Computed values

According to diffusion Monte Carlo on cohesion (with LDA's fixed nodes, against r²SCAN+rVV10), cubic BAs (F-43m) has a DMC correction to the cohesive energy of -0.13 eV atom⁻¹.
According to r²SCAN, SrRhAl (P3m1) (remark: the magnetic order is undecided) has a total magnetic moment per atom of 0.01 μ_B/atom.
At the r²SCAN level, Cr4Si3 (R-3) shows a density ρ of 5.64 g/cm3, a decomposition energy (negative if stable) of 162 meV/atom, a cohesive energy of 4.06 eV atom⁻¹ and a DOS(E<sub>F</sub>) of 0.45 per eV per atom.
According to r²SCAN, Al2S3 (I41/amd) has a formation enthalpy of -1.24 eV atom⁻¹. As measured, Al2S3 (P61) has a formation enthalpy of -172.9 kcal/mol (298 K, combustion microbomb calorimetry).
At the r²SCAN level, SnPtV<sub>2</sub>Sb<sub>2</sub> (Cmcm) shows a formation enthalpy of -0.22 eV atom⁻¹.
At the r²SCAN level, Al2IrO6 (P321) shows a density ρ of 6.69 g/cm3 and a cohesive energy of 5.57 eV atom⁻¹.
According to HSE06, NiS (Fm-3m) has a computed energy gap of 1.38 eV. In experiments on NiS (hexagonal NiAs-type, low-temperature phase, P63/mmc), the band gap is 0.15 eV (single crystal, optical reflectivity).
According to r²SCAN, Al<sub>3</sub>YN<sub>4</sub> (Cmc2<sub>1</sub>) has a mean atomic volume of 11.7 Å3/atom.
At the r²SCAN level, In2RuO5 (Pnma) shows a density ρ of 6.86 g/cm3, a decomposition energy (negative if stable) of 239 meV/atom and a cohesive energy of 4.53 eV atom⁻¹.
At the r²SCAN+U+rVV10 level, VSbO<sub>4</sub>Se (P4/nmm) shows a density ρ of 4.90 g/cm3, a decomposition energy (negative if stable) of 347 meV/atom and a DOS(E<sub>F</sub>) of 0.10 per eV per atom.
At the r²SCAN level, InFeO<sub>3</sub> (Pnma) shows a density ρ of 6.73 g/cm3, a decomposition energy (negative if stable) of 74 meV/atom and a cohesive energy of 4.81 eV atom⁻¹.
According to r²SCAN, Ag2MnCO2F6 (P-1) has a formation enthalpy of -1.88 eV atom⁻¹.
According to HSE06, Li<sub>3</sub>N (P6/mmm) has a computed smallest direct gap of 2.22 eV.
According to r²SCAN+rVV10, ZrSc<sub>2</sub>Te<sub>5</sub> (C2/m) (no spin) has a mean atomic volume of 30.7 Å3/atom.
At the r²SCAN level, ZrSi<sub>2</sub>N<sub>4</sub> (P-3m1) shows a density ρ of 4.28 g/cm3, a decomposition energy (negative if stable) of 256 meV/atom and a cohesive energy of 6.08 eV atom⁻¹.
According to G0W0 with the Bethe-Salpeter equation (from r²SCAN), MgSiF6 (P-31c) has a computed E<sub>g</sub>^opt (G0W0+BSE) of 12.05 eV, a lowest direct exciton energy (G0W0+BSE) of 12.09 eV and a computed exciton binding energy included in the optical gap of 1.70 eV.